Computed values

crystal; symmetry; case; theory; remark; atomic volume [A^3/atom]; lab value
AuPt2Zn; I-4m2; (001) biaxial strain, ε = -3%; GGA-PBEsol; -; 15; -
Hf2RuN3; I4/mmm; -; HISS; -; 11; -
CaMgGa3; I-4m2; -; r²SCAN+SOC; -; 21; -
CuAu-ordered copper aluminium diselenide; -; -; rVV10; -; 22; CuAlSe2 (I-42d): volume = 21.54 Å³/atom (diffraction)
TiAgAl5; P4/mmm; -; PET-OMAD-S (machine-learned potential); doubtful: it relaxed to a cell whose proportions differ from the given one's by over 8%; 17; -
Zn2GaBiO6; R3; -; r²SCAN; -; 11; -
ZrTiAs2; P-6m2; -; r²SCAN+rVV10; -; 19; -
In5Al2P4As3; R3m; -; PET-OMAD-S+D3(BJ) (machine-learned potential); -; 24; -
LiMgH3; R3c; -; r²SCAN+D3(BJ); -; 9; -
hexagonal nickel monosulfide; -; -; r²SCAN; -; 13; volume = 13.60 Å³/atom (diffraction)
ZnAlBO4; I-4; -; GGA-PBEsol; -; 10; -
TaNi5; Cmmm; -; HSE; -; 11; -
Ba2ZnO2Br2; C2/m; -; HSE; -; 25; -
CaC2N2Se2; C2/c; -; optPBE-vdW; -; 19; -
CaSr3S4; P4/mmm; +1.5% biaxial strain in the (100) plane; r²SCAN+D3(BJ)-ATM; -; 27; -
RaCd2Sb2; P-3m1; under 6 GPa; GGA-PBEsol; -; 29; -
In3GaAlP5; Cm; at 4 GPa; GFN1-xTB (tight binding); -; 23; -
CdBi2PbO6; R3; -; SCAN+rVV10; -; 15; -
InGaAs2; R-3m; -; PET-OMat-S (machine-learned potential); -; 27; -
cesium hexafluoroaurate(V); R-3; (10-10) biaxial strain, ε = -3%; GGA-PBEsol; -; 18; -
GaBP2; P3m1; -3% biaxial strain in the (0001) plane; r²SCAN; -; 15; -
MgCdZnS3; P1; -; GGA-PBEsol; -; 22; -
Hg3ZnTe4; Amm2; -; BEEF-vdW; -; 36; -
LaPt2GaGe; I4mm; -; OFR2; -; 19; -